## AlTi4N3 MAX phase, +0.8% biaxial strain in the (0001) plane
GFN1-xTB (tight binding) results
strain energy: 1.542 meV atom⁻¹
mean in-plane stress σ∥ (positive = tensile): 2.868 GPa

## Sn2CoAs2O10 (space group P21/c)
PBE+U results
length of lattice vector a: 7.789 Å
lattice parameter b: 7.862 Å
unit-cell parameter c: 7.562 Å
β angle of the conventional unit cell: 117.7 °

## Al3BiO6 (space group Cm)
DFT-r2SCAN results
theoretical energy band gap: 1.7 eV

## AgCo (space group P-6m2), on the lattice of RhCo
DFT-PBEsol results
remark: doubtful
density of states N(E) averaged over approximately EF ± 0.2 eV: 1.164 states/eV per atom
spin polarization near EF: -73.43 %

## Ti2HfPb3O9 (space group P4mm)
SevenNet-l3i5 (machine-learned potential) results
remark: doubtful: it relaxed to a cell whose proportions differ from the given one's by over 8%
volume per atom: 14 A^3/atom

## VTa2N3 (space group R32)
DFT (LDA) results
bulk modulus K: 376 GPa

## matlockite-type SrFBr (space group P4/nmm), +1.8% shear strain between [001] and [110]
PBE+D3+SOC results
directional harmonic mean hole mass ⟨1/mh*⟩⁻¹: 1.118 m_e

## Se (space group P3121), +1% biaxial strain in the (0001) plane
DFT-HSE06 results
theoretical direct band gap: 1.302 eV
expt.: unstrained Se (P3221): smallest direct gap 1.95 eV (at an unstated temperature)

## Cr3WO8 (space group Cmmm)
DFT-PBEsol results
maximum first-shell bond length around chromium: 1.975 Å

## TlAg2GdS3 (space group Pnma)
PBE+U results
net magnetization: 1.0 μB/atom

## CdPb3S4 (space group R-3m)
DFT-PBEsol results
crystallographic density Dx: 7.427 g/cm3
average nearest-neighbor distance: 2.864 Å
length of lattice vector a: 4.088 Å
unit-cell parameter c: 39.97 Å
⟨dNN⟩ (Cd site, 6-fold coordination): 2.754 Å

## β-Si3N4, started as P63/m
PBE+D3(BJ) results
volume per atom: 10 A^3/atom
expt.: volume 10.42 Å³/atom (diffraction)

## Ru, at 5 GPa
DFT-PBE results
volume per atom: 14 A^3/atom
expt.: Ru (P63/mmc) at ambient pressure: volume 13.57 Å³/atom (diffraction)

## GeSi7C7Sn (space group P3m1)
GFN1-xTB (tight binding) results
density of states N(E) averaged over approximately EF ± 0.4 eV: 0.052 states/eV per atom

## LiIrIn2 (space group Fm-3m)
DFT-PBE results
density of states N(E) averaged over approximately EF ± 0.2 eV: 0.379 states/eV per atom
mean carrier speed at the Fermi energy: 8.704 10⁵ m/s
GH: 39.03 GPa
E_VRH: 104.0 GPa
elastic tensor component C11: 125.8 GPa
elastic tensor component C12: 92.17 GPa

## PbTeO3 (space group P21/m), +2% uniaxial strain along [010], other dimensions held
HSE06@PBE results
theoretical direct band gap: 3.498 eV

## GaP
DFT (LDA) results
bulk modulus K: 90 GPa
expt.: bulk modulus 88.3 GPa

## PdPtGeSi (space group Pmc21)
SevenNet-0 (machine-learned potential) results
bulk modulus K: 131 GPa

## InCuO2 (space group R3m)
SevenNet-0 (machine-learned potential) results
volume per atom: 14 A^3/atom
expt.: InCuO2 (R-3m): volume 13.60 Å³/atom (diffraction)

## PbZnCl6, 2D form
DFT-PBEsol results
IP: 7.9 eV

## InCu2LaO4 (space group C2/m), +2% biaxial strain in the (001) plane, other dimensions held
HSE03 results
theoretical energy band gap: 1.9 eV

## Mg3PbF8 (space group Cmmm)
PET-MAD-S 1.6 (machine-learned potential) results
lowest ω_opt(Γ) (< 0 if imaginary): -129.4 cm⁻¹

## Li3AgH8N4 (space group I-4)
revTPSS results
theoretical energy band gap: 1.9 eV

## SrHF (space group F-43m)
DFT-PBEsol results
lowest ω_opt(Γ) (< 0 if imaginary): 221.7 cm⁻¹
one-third of the trace of the high-frequency dielectric tensor: 2.827
zero-frequency electronic refractive index (directional average): 1.681
birefringence Δn (ne − no): 0.000